First-principles data

Within GAM, Sb3Se2 (space group R-3m) (-3.6% isotropic strain within the (0001) plane) (remark: doubtful: it relaxed to a cell whose proportions differ from the given one's by over 8%) is found to have a volume of 32.6 A^3/atom. Within LDA, Ba4SeTe3 (space group Pmmm) ((001) in-plane biaxial strain of -2.4%, no out-of-plane cell relaxation) is found to have a strain-induced change in total energy of 14.00 meV per atom and a direction-averaged in-plane stress σip (positive for tension) of -2.354 GPa. Within PBEsol, ScSi (space group Pnma) is found to have a volume of 17.6 A^3/atom. Within HSE06, ZnHgO2 (space group R-3m) is found to have a formation energy of -0.82 eV atom⁻¹. TiO2 (space group Pnma) was studied in PET-OMat-S+D3(BJ) (machine-learned potential), where its volume equals 9.8 A^3/atom. When TiO2 (Pnma) is measured, the volume is 11.43 Å³/atom (diffraction). Within HSE06, MnFe5P (space group P4/mmm) (remark: doubtful: the cell isn't fully relaxed) is found to have a volume of 14.3 A^3/atom. In2AlGaSbAs3 (space group Cm) was studied in SevenNet-0+D3(BJ) (machine-learned potential), where its volume equals 27.0 A^3/atom. Within HSE12s+SOC, NiLi (space group Pm-3m) is found to have a volume of 10.9 A^3/atom. Mg4NbPN6 (space group Cm) was studied in optPBE-vdW, where its calculated minimum direct band gap equals 2.354 eV. Within HSE06, η-AuSn4 (space group Ccce) (-0.8% uniaxial deformation along [001]) is found to have a volume of 25.3 A^3/atom. As measured, unstrained AuSn4 (Aea2) has a volume of 24.84 Å³/atom (diffraction). LaAg2Ga2 (space group I4/mmm) was studied in LDA, where its N(E) within ~0.2 eV of EF equals 0.563 states/eV per atom. Within r2SCAN, MgHgS2 (space group R-3m) (+1% biaxial strain in the (0001) plane) is found to have a volume of 24.5 A^3/atom. Within PBEsol, Ti6Mn3TlIn2 (space group Cmmm) is found to have a volume of 15.7 A^3/atom. Within PET-OMAD-S (machine-learned potential), PbCdSeTe (space group R3m) is found to have a volume of 27.5 A^3/atom. Within r2SCAN, MgAs2O6 (space group C2/m) (with the lattice vectors of MgV2O6) (remark: without LO-TO splitting) is found to have a maximum zone-center phonon frequency (no LO-TO splitting) of 960 1/cm. Within optB88-vdW, Ca3Cd2Se4Te (space group Cm) (remark: doubtful: the cell and its end members may not have kept one structure) is found to have an alloy formation enthalpy from the I4/m parent compounds Ca5Se4Te and Cd5Se4Te of 10.78 meV per atom. Within LDA+SOC, TiAs (space group P-6m2) (-3% isotropic strain within the (0001) plane) is found to have a total magnetic moment per atom of 0.20 Bohr magnetons per atom. Mg2Zn3O5 (space group I-4m2) was studied in PBEsol, where its hole eff. mass (directional harmonic avg.) equals 0.908 m₀, its shear modulus (VRH average) equals 41.58 GPa, its E_VRH equals 113.2 GPa, its c11 equals 214.5 GPa and its c12 equals 72.53 GPa. Within r2SCAN, In5AlP4Sb2 (space group P3m1) (-0.75% uniaxial strain along [1-100]) is found to have a strain averaged over the two transverse directions of 0.241 %. Ruddlesden–Popper Sr3Ti2O7 (-0.8% isotropic strain within the (001) plane) was studied in r2SCAN, where its strain-induced change in total energy equals 1.665 meV per atom and its direction-averaged in-plane stress σip (positive for tension) equals -2.626 GPa. BeZnTe2 (space group P-4m2) (+0.8% uniaxial deformation along [110]) was studied in r2SCAN, where its calculated minimum direct band gap equals 2.437 eV. Within PBEsol, MgLuNi2P2 (space group P-3m1) is found to have a resistivity ρ at 300 K of 18.9 μΩ·cm. Within GFN1-xTB (tight binding), SnGe12Si3 (space group P3m1) is found to have a bulk modulus of 65 GPa. Cd2Be2S3Se (space group R3m) (uniaxial [1-100] strain of -1.5%, laterally clamped) was studied in PBEsol (remark: without LO-TO splitting), where its maximum zone-center phonon frequency (no LO-TO splitting) equals 618 1/cm. Within r2SCAN, Mg2CdZn2S5 (space group I-4m2) (+1.5% biaxial strain in the (001) plane) is found to have a strain-induced change in total energy of 2.018 meV per atom and a direction-averaged in-plane stress σip (positive for tension) of 0.968 GPa. KRb3Tl4S4 (space group P3m1) was studied in PBEsol, where its bulk modulus equals 17 GPa. Within MGGAC, orthorhombic CuGeO3 (remark: not the ground state) is found to have a maximum site-projected spin moment of 0.735 μ_B. Within rev-vdW-DF2, 2H-MoTe2 (-2% isotropic strain within the (0001) plane) is found to have a calculated minimum direct band gap of 1.088 eV. As measured, MoTe2 (P63/mmc) has a smallest direct gap of 1.06 eV (roughly, as the A exciton's energy, at an unstated temperature, by spectroscopic ellipsometry, on exfoliated multilayer flakes). Within vdW-DF2, TaWVC3 (space group R3) is found to have a N(E) within ~0.2 eV of EF of 0.869 states/eV per atom. Pt4Al3GaGe4 (space group P-43m) was studied in HSE06, where its bulk modulus equals 139 GPa. Sr4SnS5 (space group I4/mmm) was studied in PBEsol (remark: without LO-TO splitting), where its maximum zone-center phonon frequency (no LO-TO splitting) equals 265 1/cm. Cu2MgSiSeSTe2 (space group Cm) was studied in HSE06, where its calculated band gap equals 1.54 eV.